Compound; Symmetry; Case; Method; Remark; Volume [Å³ per atom]; experiment
La3ScGe3; P-6m2; at 3 GPa; LDA; -; 25.7; -
trigonal C3GePb4; No. 156; -; vdW-DF-cx; -; 22.2; -
orthorhombic InO4Sb3Se2; No. 38; under 8 GPa; PET-OMat-S (machine-learned potential); -; 15.8; -
Ba2TiSi2O8; P4bm; -; PBE; -; 15.2; volume = 14.54 Å³/atom (diffraction)
Na2NiO2; Immm; +3% uniaxial strain along [100]; PET-MAD-S 1.6 (machine-learned potential); -; 12.4; unstrained Na2NiO2 (Cmc21): volume = 11.84 Å³/atom (diffraction)
NbV2In; Ama2; +0.75% biaxial strain in the (001) plane; PET-OMat-S (machine-learned potential); -; 16.8; -
cubic BiLa4Sb3; No. 221; uniaxially strained by -1.5% along [001]; SevenNet-0 (machine-learned potential); -; 35.2; -
thortveitite-type cadmium pyroarsenate; No. 12; -; PBE; -; 14.4; volume = 13.55 Å³/atom (293 K, diffraction)
rhombohedral AlGaNP; No. 160; under 5 GPa; r²SCAN; -; 14.6; -
tetragonal I5KSn2; No. 140; -; PET-MAD-S 1.6 (machine-learned potential); -; 39.8; -
rhombohedral Ga2LaO6Y; No. 155; under 10 GPa; PBE; -; 11.2; -
tetragonal CaEu; No. 123; -; SevenNet-0 (machine-learned potential); not the ground state; 43.1; -